First-principles data

Crystal & Space group & lab value & Theory & Enthalpy of formation [eV/atom] \\
\hline
CePt4Al4 & Cmme & - & r²SCAN & -1.13 \\
Hg2Ge3S7 & P2 & - & r²SCAN & -0.29 \\
rhombohedral Ti2RuOs4Ge3 & R-3m & - & r²SCAN & -0.37 \\
monoclinic CN2S2Cl2 & P2/c & - & r²SCAN+D4 & 0.07 \\
Mo2P3 & P-6m2 & - & r²SCAN & -0.61 \\
rhombohedral CrVO3 & R3c & - & r²SCAN+rVV10 & -2.58 \\
LaNiSb & P63/mmc & - & r²SCAN & -0.97 \\
tetragonal Li7Ti2Ag6 & I4/mmm & - & r²SCAN & -0.11 \\
tetragonal ThMn2Fe2Si4 & P4mm & - & r²SCAN & -0.42 \\
trigonal Cs2NaTlW2O8 & P3m1 & - & HSE06 & -2.04 \\
Cs2BiCl5 & C2/m & - & r²SCAN & -1.80 \\
BPS3 & P213 & - & r²SCAN & -0.35 \\
FeB2O4 & R-3 & - & r²SCAN+U & -2.26 \\
monoclinic hydrated lime (Ca(OH)2) & C2/c & Ca(OH)2 (rhombic): formation enthalpy = -235.8 kcal/mol & r²SCAN+rVV10 & -2.04 \\
Al2SiO5 & P-1 & Al2SiO5 (sillimanite, Pnma): formation enthalpy = -2586.1 kJ/mol (298 K, assessed for consistency with phase equilibria) & r²SCAN & -3.10 \\
rhombohedral Mn3FeP4 & R3 & - & GGA-PBE & -0.47 \\
Hf2Ni2Bi & P4/mbm & - & r²SCAN & -0.37 \\
orthorhombic AgMnSnS4 & Imma & - & r²SCAN & -0.58 \\
monoclinic HfNi6Be6 & C2/m & - & r²SCAN & -0.35 \\
tetragonal Cs4Cu3O4 & I-4 & - & r²SCAN+rVV10 & -0.94 \\
monoclinic Mg2ScCl7 & C2/m & - & r²SCAN+rVV10 & -2.33 \\
Ni2FeO4 & C2/m & - & r²SCAN+U & -1.24 \\
orthorhombic BaMgSi & Pnma & - & r²SCAN & -0.42 \\
cubic Ti3PdO & Pm-3m & - & GGA-PBE & -1.30 \\
Bi3GaO6 & R3 & - & r²SCAN+rVV10 & -1.42 \\
hexagonal TbNiSb & P63/mmc & - & r²SCAN & -0.91 \\
ErHTe & P-6m2 & - & r²SCAN+rVV10 & -1.34 \\
La2GeI2 & R-3m & - & r²SCAN+rVV10 & -1.49 \\
1T-silicon ditelluride & - & - & r²SCAN+D4 & 0.04 \\
orthorhombic FePd2Se2 & Ibam & - & GGA-PBEsol & -0.32 \\
rhombohedral potassium niobium oxide & R3m & KNbO3 (orthorhombic perovskite, Amm2): formation enthalpy = -1336 kJ/mol (powder, 298 K, oxide melt solution calorimetry with thermochemical cycle) & GGA-PBE & -2.52 \\
orthorhombic bismuth sulfide bromide (BiSBr) & Pnma & formation enthalpy = -168.2 kJ/mol (powder, 298 K, decomposition pressure measurements) & r²SCAN & -0.64 \\